In experiments on NiBe (Pm-3m), a = 2.621 Å (CsCl type). Calculations on CsCl-type nickel beryllide with PBEsol (remark: the lattice has imaginary phonons at 295 K in one or more functionals) yield a unit-cell parameter a of 2.5829 Å.
With r2SCAN, we obtain for ScCu<sub>4</sub>In (No. 216) a unit-cell parameter a of 7.014 Å.
With PBEsol, we obtain for polar orthorhombic Hf<sub>0.5</sub>Zr<sub>0.5</sub>O<sub>2</sub> with Si substituting for 6.25% of the cations ((001) growth plane, -3% biaxial strain, disorder represented by a single quasi-random Hf<sub>15</sub>Zr<sub>15</sub>Si<sub>2</sub>O<sub>64</sub> supercell) (remark: not checked against measurements) an a lattice parameter of 5.124 Å, a b of 4.867 Å and a cell parameter c of 5.142 Å.
When NaIrO3 (Cmcm) is measured, a = 3.04, b = 10.358, c = 7.177 Å (post-perovskite (CaIrO3 type), Cmcm setting, synchrotron powder XRD, on the paper's own axes). Calculations on NaIrO3 (Cmcm) (axes a < c < b) with r2SCAN yield a unit-cell parameter a of 3.067 Å, a lattice constant b of 10.166 Å and a cell parameter along the c axis of 7.152 Å.
Calculations on vacancy-compensated Zn-doped wurtzite AlN (Zn on 12.5% of cation sites, vacancies on 4.17% of N sites) (stress-free, Al<sub>42</sub>Zn<sub>6</sub>N<sub>46</sub> SQS supercell, one configuration) with r2SCAN (remark: not checked against measurements) yield an a lattice parameter of 3.135 Å and a cell parameter c of 5.024 Å.
As measured, Sr2GeN2 (Cmce) has a = 5.441, b = 11.377, c = 12.229 Å (single crystal, 173 K, single-crystal X-ray diffraction, on the paper's own axes). Calculations on Sr2GeN2 (Cmce) (axes a < b < c) with r2SCAN yield a unit-cell parameter a of 5.424 Å, a lattice constant b of 11.366 Å and a cell parameter along the c axis of 12.200 Å.
Calculations on ZrO<sub>2</sub>:(Sc,Nb) in the polar Pca2₁ phase, on 6.25% and 6.25% of cation sites respectively (stress-free, Zr<sub>28</sub>Sc<sub>2</sub>Nb<sub>2</sub>O<sub>64</sub> SQS supercell, one configuration) with r2SCAN+rVV10 (remark: not checked against measurements) yield an a lattice parameter of 5.260 Å, a b of 5.044 Å and a cell parameter c of 5.071 Å.
With r2SCAN, we obtain for the planar-constrained layered hexagonal phase of AlN with boron occupying entire c-axis columns at a cation fraction of 25% (Al<sub>36</sub>B<sub>12</sub>N<sub>48</sub> supercell, zero stress) (remark: not checked against measurements) an a lattice parameter of 3.195 Å and a cell parameter c of 4.095 Å.
Calculations on LuNi<sub>2</sub>Si<sub>2</sub> (No. 139) with r2SCAN yield a unit-cell parameter a of 3.883 Å and a cell parameter along the c axis of 9.454 Å.
With r2SCAN+rVV10, we obtain for polar orthorhombic Hf<sub>0.5</sub>Zr<sub>0.5</sub>O<sub>2</sub> with Ti substituting for 6.25% of the cations ((111) growth plane, +1% biaxial strain, disorder represented by a single quasi-random Hf<sub>15</sub>Zr<sub>15</sub>Ti<sub>2</sub>O<sub>64</sub> supercell) (remark: not checked against measurements) an a lattice parameter of 5.275 Å, a b of 5.036 Å and a cell parameter c of 5.062 Å.
Calculations on planar-constrained hexagonal h-ZnO with 33.3% of the cations replaced by Mg (in-plane lattice fixed to that of wurtzite (0001) at +1% biaxial strain, one Zn<sub>32</sub>Mg<sub>16</sub>O<sub>48</sub> special quasirandom structure) with PBEsol (remark: not checked against measurements) yield an a lattice parameter of 3.277 Å and a cell parameter c of 4.658 Å.
With HSE06, we obtain for magnesium-doped HfO<sub>2</sub> in the polar Pca2_1 phase, Mg on 6.25% of cation sites with compensating V_O on 3.12% of O sites (stress-free, Hf<sub>30</sub>Mg<sub>2</sub>O<sub>62</sub> SQS supercell, one configuration) (remark: not checked against measurements) an a lattice parameter of 5.219 Å, a b of 5.039 Å and a cell parameter c of 5.075 Å.
Calculations on polar orthorhombic (Pca21) ZrO2 with Al on 6.25% of the cation sites and Ta on 6.25% of the cation sites ((001) film at -2% biaxial strain, one quasi-random Zr28Al2Ta2O64 cell) with r2SCAN (remark: not checked against measurements) yield an a lattice parameter of 5.189 Å, a b of 4.930 Å and a cell parameter c of 5.133 Å.
Calculations on rutile TiO<sub>2</sub> with 1 Ti replaced by Al and 1 by Ta in a supercell of 8 formula units (pseudomorphic (110) film on IrO<sub>2</sub>, lowest-energy arrangement identified, monoclinic Cm, parent rutile axes, a ≤ b) with PBEsol (remark: not checked against measurements; for one orientation of the dopants) yield a unit cell parameter a of 4.495 Å, a lattice constant b of 4.495 Å, a unit-cell edge length c of 3.154 Å, a volume per formula unit of 31.87 Å^3 and a largest cell-angle deviation Δθ<sub>max</sub> from 90° of 0.3 degrees.
Calculations on Zn-Hf co-doped wurtzite AlN with 12.5% Zn and 12.5% Hf on the cation sites (stress-free, Al<sub>36</sub>Zn<sub>6</sub>Hf<sub>6</sub>N<sub>48</sub> SQS supercell, one configuration) with r2SCAN (remark: not checked against measurements) yield an a lattice parameter of 3.197 Å and a cell parameter c of 5.029 Å.
With r2SCAN, we obtain for wz-AlN with a cation-site In concentration of 33.3% ((0001) growth plane, -3% biaxial strain, disorder represented by a single quasi-random Al<sub>32</sub>In<sub>16</sub>N<sub>48</sub> supercell) (remark: not checked against measurements) an a lattice parameter of 3.150 Å and a cell parameter c of 5.328 Å.
When LaMgGa (P-62m) is measured, a = 7.602, c = 4.596 Å. Calculations on LaMgGa (No. 189) with r2SCAN yield a unit-cell parameter a of 7.589 Å and a cell parameter along the c axis of 4.624 Å.
Experimentally, InP (F-43m) at ambient pressure has a = 5.87 Å (300 K). With PBEsol, we obtain for indium phosphide (InP) (No. 216) (at a constant hydrostatic pressure of 4 GPa) a unit-cell parameter a of 5.776 Å.
Measurements on CaCu2Ge2 (I4/mmm) find a = 4.14, c = 10.23 Å. Calculations on CaCu<sub>2</sub>Ge<sub>2</sub> (No. 139) with r2SCAN yield a unit-cell parameter a of 4.1166 Å and a cell parameter along the c axis of 10.1636 Å.
With r2SCAN, we obtain for lead-doped HfO<sub>2</sub> in the polar Pca2_1 phase, Pb on 9.38% of cation sites with compensating V_O on 4.69% of O sites (stress-free, Hf<sub>29</sub>Pb<sub>3</sub>O<sub>61</sub> SQS supercell, one configuration) (remark: not checked against measurements) an a lattice parameter of 5.304 Å, a b of 5.028 Å and a cell parameter c of 5.126 Å.
Calculations on perovskite-type BaTiO<sub>3</sub> with 2 La and 1 vacancy, both on the Ba sublattice, per 8 formula units (zero-stress geometry with Cm symmetry, lowest-energy atomic arrangement found, axes chosen so that a<sub>pc</sub> ≤ b<sub>pc</sub> ≤ c<sub>pc</sub>) with r2SCAN+rVV10 (remark: not checked against measurements) yield a unit cell parameter a of 3.942 Å, a lattice constant b of 3.954 Å, a unit-cell edge length c of 3.954 Å, a volume per formula unit of 61.64 Å^3, a mean bridging-anion bond angle between neighbouring octahedra of 171.6 degrees and a largest cell-angle deviation Δθ<sub>max</sub> from 90° of 0.1 degrees.
Calculations on wurtzite GaN with Zn on 2.08% of the cation sites and O on 2.08% of the anion sites (stress-free, one quasi-random Ga47ZnN47O cell) with PBEsol (remark: not checked against measurements) yield an a lattice parameter of 3.184 Å and a cell parameter c of 5.187 Å.
Calculations on layered hexagonal AlN with Si donors on 18.8% of the cation sublattice and compensating metal-site vacancies on 6.25% of it, flat layers imposed (stress-free, Al<sub>36</sub>Si<sub>9</sub>N<sub>48</sub> SQS supercell, one configuration) with r2SCAN (remark: not checked against measurements) yield an a lattice parameter of 3.239 Å and a cell parameter c of 4.168 Å.
With r2SCAN+rVV10, we obtain for cadmium-doped HfO<sub>2</sub> in the polar Pca2_1 phase, Cd on 6.25% of cation sites with compensating V_O on 3.12% of O sites (stress-free, Hf<sub>30</sub>Cd<sub>2</sub>O<sub>62</sub> SQS supercell, one configuration) (remark: not checked against measurements) an a lattice parameter of 5.234 Å, a b of 5.015 Å and a cell parameter c of 5.082 Å.